DFT results

BLYP gives CaB6 (Pm-3m) a bulk elastic modulus of 144 GPa. As measured, it has a bulk modulus of 170 GPa (powder, synchrotron XRD in a diamond anvil cell at room temperature). PBEsol, Reuss's bound at 300 K, on the crystal relaxed again in that gives titanite (CaTiSiO5) (C2/c, no. 15) a bulk elastic modulus of 120 GPa. Experimentally, it has a bulk modulus of 131.4 GPa (titanite structure, A2/a, isothermal, high-pressure phase, fit to data above 3.6 GPa, K' fixed at 4, high-pressure X-ray diffraction). RPBE, Reuss's bound, as under hydrostatic pressure predicts that reedmergnerite (NaSi3BO8) has a bulk elastic modulus of 57 GPa. Experiment gives NaSi3BO8 (P-1) a bulk modulus of 68.7 GPa (triclinic feldspar, B ordered in T1o, high-pressure powder X-ray diffraction). r²SCAN+D3 gives filled skutterudite CeOs4P12 a bulk elastic modulus of 195 GPa. In the lab, CeOs4P12 (Im-3) shows a bulk modulus of 150 GPa (filled skutterudite, LaFe4P12 type, x-ray diffraction). HSEsol predicts that NbFeSb (F-43m) has a bulk elastic modulus of 204 GPa. DFT-LDA gives YCu2 (Imma) a bulk elastic modulus of 103 GPa. r²SCAN+D4 gives phenacite (Be2SiO4) a bulk elastic modulus of 193 GPa. Measurements on Be2SiO4 (R-3) find a bulk modulus of 212.8 GPa (isotropic average of measured elastic constants). PET-OMat, Reuss's bound at 300 K, on a structure that the potential relaxed and DFT didn't predicts that franklinite (ZnFe2O4) has a bulk elastic modulus of 151 GPa. In experiments on it, the bulk modulus is 182.4 GPa (from ultrasonic elastic constants of Li et al.).